First-principles data

crystal; space group; system; experiment; functional; volume [Å³ per atom]
orthorhombic Ti₃In; Pmmn, orthorhombic; -; -; DFT (PBEsol); 17.5
monoclinic RbTl₂InBr₄; P2/m, monoclinic; -; -; PET-MAD-S 1.6 (machine-learned potential); 38.0
orthorhombic Y₂HfTi₃Ir₄; C222, orthorhombic; +1.6% uniaxial strain parallel to [100]; -; PET-OMAD-S (machine-learned potential); 19.5
Al5N2As3; R3m; -; -; r2SCAN+SOC; 17.4
tetragonal Ti₅Pt₃; P4̄m2, tetragonal; -; -; DFT (r2SCAN); 15.6
tetragonal Sc₃Pd₂Cu; P4/mmm, tetragonal; -; -; DFT-LDA; 16.6
L12 PtCu₃; -; -; -; MEAM (force field); 12.7
orthorhombic AgRhGeS₄; Imma, orthorhombic; -; -; DFT (r2SCAN); 18.8
trigonal Ca₂NH; P3̄m1, trigonal; -; Ca2NH (Fd-3m): volume = 16.28 Å³/atom (293 K, diffraction); vdW-DF2; 17.1
cubic Nb₂VMo; Fm3̄m, cubic; -; -; hybrid DFT (HSE06); 16.0
hexagonal NaBrF₂; P6₃/mmc, hexagonal; P = 4 GPa; -; DFT (PBEsol); 16.3
Zr3TiO8; P-43m; +1.6% biaxial strain in the (001) plane; -; rigid-ion Morse (force field); 11.4